formula & symmetry & system & functional & remark & result & experimental value \\
\hline
GaAlN2 & Cm & +1.2% biaxial strain in the (001) plane & DFT (PBE) & - & volume 11 Å3/atom & - \\
Au₄PbGeP₄ & Amm2 & - & DFT (PBE) & - & mean density of states in a window of roughly ±0.2 eV centred on E_F 0.327 states/eV per atom & - \\
hexagonal-diamond germanium & - & +1.5% biaxial strain in the (0001) plane, other dimensions held & Tersoff (force field) & without LO-TO splitting & highest phonon wavenumber at q = 0 (without LO–TO splitting) 321 cm-1 & unstrained Ge (4-layer polytype, P63/mmc): highest zone-centre phonon 299 cm⁻¹ (powder, Raman) \\
Rb3Na2Br5 & I4/mmm & +1.5% biaxial strain in the (001) plane & PET-MAD-S 1.6+D3(BJ) (machine-learned potential) & - & volume 36 Å3/atom & - \\
RuTiS4 & Cmmm & - & SCAN & doubtful: it includes the strain energy of another functional's geometry & ΔE_f -0.8 eV atom⁻¹ & - \\
MgGePb2N4 & Ama2 & - & PET-OMat-S (machine-learned potential) & - & ΔE_f 0.2 eV atom⁻¹ & - \\
digallium pentatelluride (Ga₂Te₅) & I4/m & - & DFT (PBEsol) & doubtful & mean clamped-ion dielectric constant 17.76; static refractive index n(0) averaged over directions 4.214 & - \\
Nb4CdAlC2 & P-6m2 & - & MACE-MPA-0 (machine-learned potential) & - & ΔE_f -0.5 eV atom⁻¹ & - \\
GeBiSbTe₄ & - & freestanding sheet, +0.5% biaxial strain in its plane & WC & - & calculated smallest valence-to-conduction band gap at the same k-point 0.575 eV & - \\
LiZn₂InS₄ & I-42m & at 0.5 GPa & DFT (PBE) & - & m_e* 0.23 m0 & - \\
RbSrBr₂I & P4/mmm & - & PBE+SOC & without LO-TO splitting & highest phonon wavenumber at q = 0 (without LO–TO splitting) 164 cm-1 & - \\
InGaSeTe & P-6m2 & +2.4% uniaxial strain along [11-20] & PBE+D3(BJ) & - & lowest q = 0 optical phonon frequency ν_opt (minus sign if imaginary) 17.30 cm-1 & - \\
AuAg₂Sn₃ & Fmm2 & - & MACE-MPA-0 (machine-learned potential) & - & volume 23 Å3/atom & - \\
Cu2Cd5 & P63/mmc & +0.75% uniaxial strain along [0001] & DFT (PBE) & - & calculated band gap 0.0 eV & - \\
β-divanadium hydride & C2/m & +1.5% biaxial strain in the (001) plane & DFT (PBE) & - & cell parameter a 4.509 Å; lattice parameter b 3.000 Å; lattice constant c 4.402 Å; density 5.785 g cm⁻³; mean nearest-neighbor separation 1.799 Å; shortest bond length from H to its first coordination sphere 1.799 Å & V2H (C2/m): a = 4.457, b = 3.002, c = 4.476 Å (powder, 300 K, on the paper's own axes) \\
YFeO3 & R-3c & - & LAK & - & mean density of states in a window of roughly ±0.2 eV centred on E_F 0.194 states/eV per atom; spin polarization near the Fermi level -6.93 %; maximum site-projected spin moment 4.124 μB & - \\
Ge4SSe2Te & Pm & +4.5% uniaxial strain along [010] & DFT (LDA) & - & harmonic average of the effective mass of holes over crystal directions 0.335 m0 & - \\
GaB₇N₈ & Imm2 & at 1 GPa & rev-vdW-DF2 & - & volume 9 Å3/atom & - \\
LaHg₂ & P6/mmm & -1% biaxial strain in the (0001) plane & AM05 & - & mean density of states in a window of roughly ±0.2 eV centred on E_F 0.797 states/eV per atom; average electron speed at the Fermi level 4.845 10⁵ m/s; mean in-plane stress (negative in compression) -2.102 GPa & - \\
MnFe₂Ni₉ & Cmmm & - & DFT (PBEsol) & - & volume 11 Å3/atom & - \\
SnGeSi & Pmm2 & +1.5% uniaxial strain along [001] & RPBE & - & calculated band gap 0.0 eV & - \\
RbCuAlN2 & P-4m2 & - & HSEsol & - & total magnetic moment per atom 0.2 μB per atom & - \\
HfSi₄C₅ & R3m & - & DFT (PBE) & - & calculated smallest valence-to-conduction band gap at the same k-point 1.303 eV & - \\
ordered Fe₃Ge₀.₅Si₀.₅ & P4/mmm & -1% biaxial strain in the (001) plane & DFT (PBE) & - & total magnetic moment per atom 1.6 μB per atom & - \\